B3PW91 gives Ni2In-type CaH2 (P63/mmc) (started as Cmcm) a theoretical lowest direct bandgap of 3.864 eV, a median ħω of optical transitions of 6.903 eV and a relative energy E_rel (reference: P63/mmc structure) of 0.00 meV per atom.

HSE predicts that rhombohedral As4 Cd1 Ga4 Se1 (R3m) (+3% axial strain in the [11-20] direction) has a theoretical lowest direct bandgap of 0.954 eV, a strain energy E_s of 6.471 meV per atom and a σ (uniaxial, tension positive) of 2.899 GPa.

Experimentally, unstrained CdSnO3 (ilmenite, R-3) has a band gap of 3.07 eV. DD-RSH-CAM predicts that ilmenite CdSnO3 (R-3) (+1% uniaxial strain along [11-20]) has a theoretical lowest direct bandgap of 4.042 eV.

rev-vdW-DF2 predicts that trigonal Ge1 P4 S7 (P-3m1) has a theoretical lowest direct bandgap of 0.485 eV.

B3LYP predicts that tetragonal Au2 K1 P1 (I-42d) (+1.5% biaxial strain in (001), no Poisson relaxation) has a theoretical lowest direct bandgap of 1.876 eV.

HSE06+D3 predicts that trigonal Pt1 S3 Se3 Sn2 (P3m1) ((0001) biaxial strain, ε = +0.8%) has a theoretical lowest direct bandgap of 1.956 eV, a strain energy E_s of 1.493 meV per atom and an average in-plane stress (tensile positive) of 1.300 GPa.

HSE predicts that cubic F6 Pb1 Rb1 Rh1 (F-43m) (under an applied pressure of 4 GPa) has a theoretical lowest direct bandgap of 4.285 eV and a hole effective mass (harmonic mean over directions) of 5.306 mₑ.

LDA gives Li4SiGeS6 (Cm) (+3% biaxial strain in the (001) plane) a theoretical lowest direct bandgap of 1.215 eV.

HSE predicts that orthorhombic Ca1 O4 Sr1 Ti1 (Cmcm) has a theoretical lowest direct bandgap of 3.467 eV.

Measurements on unstrained YN (Fm-3m) find a smallest direct gap of 1.45 eV (powder, optical absorption edge). revM06 predicts that B1 yttrium nitride ((110) biaxial strain, ε = +0.8%) has a theoretical lowest direct bandgap of 3.258 eV, a strain energy E_s of 2.142 meV per atom and an average in-plane stress (tensile positive) of 3.104 GPa.

HSEsol predicts that tetragonal Na3 Se4 Ta1 (I-42m) has a theoretical lowest direct bandgap of 3.396 eV.

GW (G₀W₀@r2SCAN) predicts that MgAl2O4 (R3m) (-3.6% uniaxial strain along [11-20]) has a theoretical lowest direct bandgap of 7.620 eV.

DD-PBE0 predicts that triclinic zinc disulfate (P-1) has a theoretical lowest direct bandgap of 9.309 eV.

When BN (hexagonal (layered), P63/mmc) is measured, the smallest direct gap is 6.42 eV (film, 300 K, photocurrent excitation spectroscopy). r²SCAN predicts that rhombohedral boron nitride (R3m) has a theoretical lowest direct bandgap of 8.043 eV.

GW (G₀W₀@r2SCAN) predicts that triclinic F2 Pt1 S1 Se5 (P1) (lattice fixed to that of NiSe5SF2) has a theoretical lowest direct bandgap of 2.362 eV.

HSE predicts that rhombohedral Cu1 In5 S2 Se6 (R3m) (lattice fixed to that of Sc5CuSe6S2) has a theoretical lowest direct bandgap of 0.792 eV.